{"compound": "monoclinic Sn2Ag3Au3", "space_group": "Pm, #6", "method": "GGA-PBEsol", "formation energy from the elements [eV/atom]": 0.05}
{"compound": "Ba2OI2", "space_group": "Ibam", "method": "GGA-PBE", "me* [mₑ]": 0.51}
{"compound": "monoclinic BiCu2SbS4", "space_group": "P2_1/m, #11", "method": "PBE0", "theoretical VBM–CBM gap [eV]": 2.06}
{"compound": "AlCo6P4", "space_group": "P-6m2", "method": "r²SCAN", "cell volume per atom [Å³/atom]": 11.0}
{"compound": "hexagonal Bi3CuGd5", "space_group": "P-62m, #189", "method": "PBE+U", "total magnetic moment per atom [μB/atom]": 4.36}
{"compound": "tetragonal AlBiO2Te", "space_group": "I4mm, #107", "method": "LDA", "remark": "doubtful", "unit cell dimension c [Å]": 12.53}
{"compound": "rhombohedral VFeN2", "space_group": "R-3m, #166", "method": "GGA-PBEsol", "mean density of states in a window of roughly ±0.2 eV centred on EF [states/eV per atom]": 0.844, "Fermi-surface average of vF [10⁵ m/s]": 2.575}
{"compound": "monoclinic In3AlPAs3", "space_group": "Pm, #6", "method": "HSE06+D3(BJ)", "theoretical smallest direct gap [eV]": 0.985}
{"compound": "monoclinic Sn2TiSi3O12", "space_group": "P2, #3", "method": "PET-MAD-S 1.6 (machine-learned potential)", "cell volume per atom [Å³/atom]": 15.2}
{"compound": "wurtzite ZnS", "system": "biaxially strained by +1.2% in the (0001) plane", "measured": "unstrained ZnS (P63mc): volume 19.81 Å³/atom (diffraction)", "method": "GGA-PBE", "cell volume per atom [Å³/atom]": 20.6}
{"compound": "MoWSe3Te", "system": "free-standing 2D crystal, uniaxial strain εyy = +0.75%, y in-plane and ⊥ shortest lattice vector", "method": "HSE06@PBE", "theoretical VBM–CBM gap [eV]": 1.78}
{"compound": "monoclinic Ga3P2N", "space_group": "Cc, #9", "system": "under uniaxial strain of -2.4% in the [010] direction", "method": "SevenNet-l3i5 (machine-learned potential)", "cell volume per atom [Å³/atom]": 17.1}